First-principles data

PET-OMAD-S (machine-learned potential) gives GeO8Si3 [P3, no. 143] (biaxially strained by +2.4% in the (0001) plane) a volume of 17.0 Å³ per atom.
PET-MAD-S 1.6 (machine-learned potential) gives 8H-zinc sulfide a volume of 19.6 Å³ per atom. Measurements on ZnS (P63mc) find a volume of 19.71 Å³/atom (8-layer polytype, diffraction).
rSCAN predicts that BiGeS4Sb [I-4m2, no. 119] has a volume of 23.7 Å³ per atom.
SCAN gives cubic BaTiO3 [Pm-3m] (+2.4% biaxial strain in the (001) plane) a volume of 13.1 Å³ per atom. In the lab, unstrained BaTiO3 (Pm-3m) shows a volume of 13.14 Å³/atom (298 K, diffraction).
PBEsol gives Li2ScBiS4 [C2/m] a volume of 19.1 Å³ per atom.
LDA predicts that MnP-type platinum silicide (at a pressure of 6 GPa) has a volume of 14.3 Å³ per atom. Experimentally, PtSi (Pnma) at ambient pressure has a volume of 14.95 Å³/atom (diffraction).
PBEsol gives KPd2O3 [R-3m] a volume of 16.4 Å³ per atom. Experiment gives KPd2O3 (R-3m) a volume of 16.66 Å³/atom (293 K, diffraction).
PBE gives GaAl3O6 [R3] a volume of 9.1 Å³ per atom.
r2SCAN predicts that BiCs2F6Rb [Fm-3m, no. 225] has a volume of 23.6 Å³ per atom. Measurements on it find a volume of 22.96 Å³/atom (diffraction).
PBEsol gives hexagonal close-packed platinum a volume of 15.1 Å³ per atom. Measurements on Pt (Fm-3m) find a volume of 15.09 Å³/atom (diffraction).
SevenNet-0 (machine-learned potential) gives CoTaW2 [F-43m, no. 216] (remark: not the ground state) a volume of 15.3 Å³ per atom.
PET-OMat-S (machine-learned potential) predicts that MgPb [P6_3/mmc, no. 194] has a volume of 28.5 Å³ per atom.
PBE+U predicts that BeMn2GeO4 [C2221] has a volume of 13.1 Å³ per atom.
PET-OMAD-S+D3(BJ) (machine-learned potential) predicts that BaHf2O6Sr [P4/mmm, no. 123] (+2% uniaxial deformation along [110]) has a volume of 13.9 Å³ per atom.
PBEsol gives Mg2Zn3S5 [R3m] a volume of 20.5 Å³ per atom.
PBEsol gives AlNi6Pd [P4/mmm, no. 123] (biaxially strained by -0.8% in the (001) plane) a volume of 11.1 Å³ per atom.
PBEsol predicts that Ag2InNi [P3m1, no. 156] has a volume of 16.4 Å³ per atom.
PBE gives SiO2 [P6222] a volume of 14.0 Å³ per atom. When it is measured, the volume is 13.23 Å³/atom (diffraction).
PET-OMAD-S (machine-learned potential) predicts that Ag2Cu3InSn2 [Pm] (at 1.5 GPa) has a volume of 17.2 Å³ per atom.
PET-OMat-S (machine-learned potential) gives Si5Sn [I-4m2, no. 119] a volume of 22.6 Å³ per atom.
SCAN predicts that rocksalt indium nitride [Fm-3m, no. 225] has a volume of 12.5 Å³ per atom. In the lab, InN (P63mc) shows a volume of 15.39 Å³/atom (diffraction).
SevenNet-l3i5 (machine-learned potential) predicts that NaInO2 [R-3m] has a volume of 12.9 Å³ per atom.
PBEsol gives N3NbTa2 [P3, no. 143] a volume of 11.2 Å³ per atom.
AM05 gives PZT 50/50 [Amm2, no. 38] (remark: doubtful) a volume of 13.6 Å³ per atom.